Computed values

LaTe2 in Pnma
functional: PBE
calculated band gap: 0.00 eV

orthorhombic CuKS$_3$Zr in Cmcm
functional: PBE
calculated band gap: 0.62 eV
observed: optical gap = 1.4 eV (at an unstated temperature, by diffuse reflectance, on a powder)

TlF in P63/mmc
functional: r²SCANh
calculated band gap: 3.03 eV

rhombohedral Al$_3$Cl$_3$I$_{12}$La$_2$ in R3
functional: r²SCAN
calculated band gap: 2.62 eV